Q: What does PBEsol+DMFT give for Pd6Cu2AgZn3 in P-1?
A: The largest lasting moment of a d shell in the paramagnet is 0.014 μB, the largest instantaneous moment of a d shell is 0.566 μB and the mass enhancement of the quasiparticles is 1.016.

Q: What does BEEF-vdW give for RbMgAsBr5Cl in P1?
A: The energy of mixing from RbMgAsCl6 and RbMgAsBr6 in the P312 structure is -0.884 meV/atom.

Q: What does DFT-r2SCAN give for orthorhombic Ag1 Ca1 La1 Pd1 in Amm2, no. 38?
A: The resistivity at 300 K is 31 μΩ cm.

Task: estimate the MS-B86bl result for monoclinic Bi1 Sb1 Se5 Sn2 in Cm, no. 8.
Answer: volume 29 Å³/atom

Q: What does DFT-r2SCAN give for rhombohedral Ga4 In1 Sb5 in R3m, no. 160 (+2.4% isotropic strain within the (0001) plane)?
A: The volume is 31 Å³/atom.

Q: What does DFT-r2SCAN give for trigonal Hg1 S2 Sn1 in P-3m1, no. 164?
A: The volume is 27 Å³/atom.

Q: What does DFT (LDA) give for rhombohedral Bi1 K1 S1 Se1 in R3m, no. 160?
A: The calculated band gap is 1.1 eV.

Q: What does optB88-vdW give for Hf5TiMo2Ga4 in Cm?
A: The density of states within about 0.4 eV of the Fermi level is 0.486 states/eV per atom.

Q: What does DFT-PBEsol give for monoclinic Ga1 La4 P1 S2 in P2/m, no. 10 (with the lattice vectors of Y4GaPS2)?
A: The resistivity at 300 K is 48 μΩ cm.

Q: What does DFT-r2SCAN give for IrRu2 in Immm?
A: The volume is 14 Å³/atom.

Q: What does PET-OMAD-S (machine-learned potential) give for tetragonal Ru3 Sc1 Ta2 in P4/mmm, no. 123?
A: The elastic constant C44 is 90.05 GPa, the Poisson's ratio (Hill average) is 0.319, the longitudinal speed of sound in a polycrystal is 5.015 km/s, the transverse speed of sound in a polycrystal is 2.586 km/s and the elastic Debye temperature is 344.7 K.

Task: estimate the DFT-r2SCAN result for 2H-AgAlO2 (+3% [0001] uniaxial strain).
Answer: volume 11 Å³/atom
As measured, unstrained AgAlO2 (P63/mmc) has a volume of 11.09 Å³/atom (diffraction).

Task: estimate the DFT-r2SCAN result for cubic Sc1 Ti1 W4 in F-43m, no. 216 (with the lattice vectors of ScTiFe4).
Answer: mean distance to the nearest neighbour 2.597 Å and mean distance from the W site to its 6 nearest neighbours 2.456 Å

Task: estimate the DFT-r2SCAN result for tetragonal Si1 Ta2 in I4/mcm, no. 140 (-1.2% isotropic strain within the (110) plane).
Answer: lowest optical phonon at the zone centre (negative if imaginary) 117.0 cm⁻¹

Task: estimate the LDA+U result for SmAg2In in I4/mmm.
Answer: magnetic moment 0.0 μB/atom

Q: What does DFT-r2SCAN give for rhombohedral F3 Li3 O3 W1 in R3, no. 146 (remark: doubtful)?
A: The electron effective mass is 5.79 m_e.